{"compound": "Pt4MnSc", "space_group": "F-43m, no. 216", "method": "AM05", "magnetic moment [μB per atom]": 0.77}
{"compound": "CuCo4Ta", "space_group": "F-43m, no. 216", "method": "DFT (PBEsol)", "remark": "doubtful", "magnetic moment [μB per atom]": 0.45}
{"compound": "CoIr2Y2", "space_group": "Immm, no. 71", "method": "DFT (PBEsol)", "magnetic moment [μB per atom]": 0.22}
{"compound": "C4H12Cl2CoN20", "space_group": "P4nc, no. 104", "system": "at 8 GPa", "method": "DD-RSH-CAM", "magnetic moment [μB per atom]": 0.03}
{"compound": "PtNi", "space_group": "Amm2, no. 38", "system": "+1% uniaxial strain along [001], other dimensions held", "observed": "unstrained PtNi (disordered, Fm-3m): saturation moment per atom = 0.25 μB (disordered, vibrating sample magnetometer)", "method": "MS2", "magnetic moment [μB per atom]": 0.66}
{"compound": "PtFe2Cr", "space_group": "I-4m2, no. 119", "method": "DFT-LDA", "remark": "doubtful", "magnetic moment [μB per atom]": 0.55}
{"compound": "Ni7Ge", "space_group": "P-6m2, no. 187", "system": "+2.4% biaxial strain in the (0001) plane", "method": "DFT (PBEsol)", "magnetic moment [μB per atom]": 0.32}
{"compound": "Fe2Ba3GeO9", "space_group": "P-3m1, no. 164", "method": "M06-SX", "magnetic moment [μB per atom]": 0.53}
{"compound": "CrRb3Te4", "space_group": "I-43m, no. 217", "system": "-1.5% biaxial strain in the (001) plane, other dimensions held", "method": "r2SCAN meta-GGA", "magnetic moment [μB per atom]": 0.12}
{"compound": "TaRuPb2O6", "space_group": "P4/mmm, no. 123", "system": "-2% biaxial strain in the (110) plane", "method": "DFT (PBEsol)", "magnetic moment [μB per atom]": 0.09}
{"compound": "Li7Co", "space_group": "Fm-3m, no. 225", "method": "DFT (PBEsol)", "remark": "not the ground state", "magnetic moment [μB per atom]": 0.09}
{"compound": "NiFe", "space_group": "Pm-3m, no. 221", "observed": "NiFe (alloy, Fm-3m): saturation moment per atom = 1.64 μB (magnetic induction)", "method": "WC", "magnetic moment [μB per atom]": 1.72}